{"formula": "CuBS2", "sg": "Pna21", "experimental value": "CuBS2 (I-42d): band gap = 3.61 eV (powder, UV-Vis diffuse reflectance)", "xc": "HSEsol", "calculated band gap [eV]": 3.30}
{"formula": "Sr2InTaO6", "sg": "C2", "experimental value": "Sr2InTaO6 (P21/c): band gap = 3.84 eV (powder, diffuse reflectance)", "xc": "r2SCAN", "calculated band gap [eV]": 3.51}
{"formula": "Ce2Ni3RuAl2", "sg": "P3m1", "xc": "r2SCAN", "calculated band gap [eV]": 0.00}
{"formula": "Os2IrHg2Zn", "sg": "P4/mmm", "xc": "r2SCAN", "calculated band gap [eV]": 0.00}
{"formula": "K4BeP2", "sg": "R-3m", "xc": "HSE06", "calculated band gap [eV]": 1.89}
{"formula": "MoS2", "sg": "Pm", "xc": "PBE", "calculated band gap [eV]": 0.00}
{"formula": "Ru2TaSn", "sg": "Fm-3m", "xc": "PBE", "calculated band gap [eV]": 0.00}
{"formula": "PdSe6Cl2", "sg": "P21/c", "xc": "HSE06", "calculated band gap [eV]": 1.92}
{"formula": "RbAg(CN)2", "sg": "I4/mcm", "xc": "HSE06", "calculated band gap [eV]": 2.93}
{"formula": "BaBe2GaP3", "sg": "P42/mmc", "xc": "HSE06", "calculated band gap [eV]": 0.19}
{"formula": "rhombohedral CsGeBr3", "sg": "R3m", "xc": "rev-vdW-DF2", "calculated band gap [eV]": 0.89}
{"formula": "CaVO3", "sg": "P21/c", "xc": "r2SCAN+U", "calculated band gap [eV]": 0.66}
{"formula": "Tl2AgSbSe4", "sg": "R3m", "xc": "r2SCAN+rVV10", "calculated band gap [eV]": 0.00}
{"formula": "Li2PdCuH6", "sg": "Fm-3m", "xc": "r2SCAN", "calculated band gap [eV]": 0.00}
{"formula": "fluorite CdF2", "experimental value": "band gap = 8.0 eV (approximate value)", "xc": "HSE06", "calculated band gap [eV]": 5.14}
{"formula": "Cs2CuAuBr6", "sg": "I4/mmm", "xc": "HSE06", "calculated band gap [eV]": 0.87}
{"formula": "RbNa2CuS2", "sg": "I4/mmm", "xc": "HSE06", "calculated band gap [eV]": 3.07}
{"formula": "CuAlSe2", "sg": "P-42c", "experimental value": "CuAlSe2 (I-42d): band gap = 2.5 eV (optical absorption and thermoreflectance)", "xc": "HSE06", "calculated band gap [eV]": 2.07}
{"formula": "Hg3TiS2Cl6", "sg": "P-3m1", "xc": "HSE06", "calculated band gap [eV]": 2.95}
{"formula": "ordered Sn0.5Ge0.5Te", "sg": "R-3m", "xc": "HSE06", "calculated band gap [eV]": 0.44}
{"formula": "RbTlW2O8", "sg": "C2/c", "xc": "r2SCANh", "calculated band gap [eV]": 3.30}
{"formula": "Rb4N5(N3)Br2", "sg": "Amm2", "xc": "HSE06", "calculated band gap [eV]": 4.95}
{"formula": "MnHfTa2O6", "sg": "Imm2", "xc": "r2SCAN+U", "calculated band gap [eV]": 0.35}
{"formula": "Ac4BiO4Br", "sg": "C2/m", "xc": "r2SCANh", "calculated band gap [eV]": 0.82}